First-principles data

Task: estimate the PBEsol result for InZn5 (space group P4/mmm).
Answer: average volume per atom 16.1 A^3/atom

Task: estimate the r²SCAN result for BaPtWO6 (space group P312).
Answer: average volume per atom 15.4 A^3/atom

Task: estimate the r²SCAN result for TiPdSi (space group P-6m2).
Answer: average volume per atom 14.6 A^3/atom

Task: estimate the r2SCAN+D3(BJ)+SOC result for ZnMoSb (space group I4mm).
Answer: average volume per atom 16.7 A^3/atom

Task: estimate the vdW-DF-cx result for W2RhAl (space group I4/mmm).
Answer: average volume per atom 14.7 A^3/atom

Q: What does PBEsol give for HfZrV2Ge2 (space group P4mm)?
A: The average volume per atom is 16.2 A^3/atom.

Q: What does SCAN+rVV10 give for Sn2PtS3Se3 (space group P3m1)?
A: The average volume per atom is 23.1 A^3/atom.

Task: estimate the MACE-MPA-0 (machine-learned potential) result for PdNiCr8 (space group Cmmm).
Answer: average volume per atom 12.1 A^3/atom

Q: What does MACE-MPA-0 (machine-learned potential) give for MgBaO2 (space group P4/nmm)?
A: The average volume per atom is 15.8 A^3/atom.

Q: What does PBEsol give for Zn3Be2Se4Te (space group R3m)?
A: The average volume per atom is 21.2 A^3/atom.

Q: What does PBEsol give for In2BaP2 (space group P6_3/mmc)?
A: The average volume per atom is 27.2 A^3/atom.
As measured, In2BaP2 (P21/m) has a volume of 26.92 Å³/atom (90 K, diffraction).

Task: estimate the r²SCAN result for In3Al2As5 (space group R3m) (+3% uniaxial strain along [0001]).
Answer: average volume per atom 26.6 A^3/atom

Task: estimate the OFR2 result for KSrNb2O6 (space group P4/mmm).
Answer: average volume per atom 12.8 A^3/atom

Q: What does PET-MAD-S 1.6+D3(BJ) (machine-learned potential) give for 2H-tungsten disulphide?
A: The average volume per atom is 18.0 A^3/atom.
When it is measured, the volume is 17.68 Å³/atom (diffraction).

Task: estimate the r2SCAN+SOC result for Pd3W (space group P6_3/mmc).
Answer: average volume per atom 14.9 A^3/atom

Task: estimate the MS-PBEl result for Pt5AgSi (space group P4/mmm).
Answer: average volume per atom 15.3 A^3/atom

Task: estimate the r²SCAN result for niobium metal (+1.5% uniaxial strain along [001]).
Answer: average volume per atom 18.1 A^3/atom
Experiment gives unstrained Nb (Im-3m) a volume of 17.98 Å³/atom (diffraction).

Q: What does r²SCAN give for Zn2PdTa3 (space group P4/mmm)?
A: The average volume per atom is 16.1 A^3/atom.

Task: estimate the PBEsol result for AlBN2 (space group P3m1) (at 6 GPa).
Answer: average volume per atom 8.0 A^3/atom

Q: What does r²SCAN give for Li2LaGaO4 (space group I-42m)?
A: The average volume per atom is 11.6 A^3/atom.

Q: What does HSE06 give for CdAl2Pd9 (space group P-3m1)?
A: The average volume per atom is 15.0 A^3/atom.

Task: estimate the r²SCAN result for AlScPAs (space group P-4m2).
Answer: average volume per atom 24.4 A^3/atom

Task: estimate the r2SCAN+SOC result for CaLaZnIn (space group F-43m).
Answer: average volume per atom 27.9 A^3/atom

Task: estimate the optB88-vdW result for W6PtAg (space group Pm-3).
Answer: average volume per atom 16.0 A^3/atom

Task: estimate the rVV10 result for C5H3ClN2O2 (space group P1) (at 6 GPa).
Answer: average volume per atom 9.2 A^3/atom
Experimentally, C5H3ClN2O2 (P1) at ambient pressure has a volume of 11.50 Å³/atom (100 K, diffraction).

Task: estimate the SevenNet-l3i5 (machine-learned potential) result for CdZnMg2Te4 (space group Pm) (+1.2% biaxial strain in the (001) plane).
Answer: average volume per atom 34.2 A^3/atom

Task: estimate the PBEsol result for MgZn2O3 (space group Imm2).
Answer: average volume per atom 11.8 A^3/atom

Task: estimate the rVV10 result for InHf2N2 (space group P2/m).
Answer: average volume per atom 17.0 A^3/atom

Task: estimate the PBEsol result for Sr2PtO4 (space group Cmmm).
Answer: average volume per atom 16.5 A^3/atom

Task: estimate the HSE06 result for V2TiTaN4 (space group Pmm2).
Answer: average volume per atom 9.3 A^3/atom

Task: estimate the PBEsol result for Pt2Nd (space group Fd-3m) (remark: doubtful: the cell may not be fully relaxed).
Answer: average volume per atom 18.6 A^3/atom
Measurements on it find a volume of 18.98 Å³/atom (diffraction).

Q: What does HSEsol give for Sn4NiPd (space group P4/mmm) (at 6 GPa)?
A: The average volume per atom is 19.6 A^3/atom.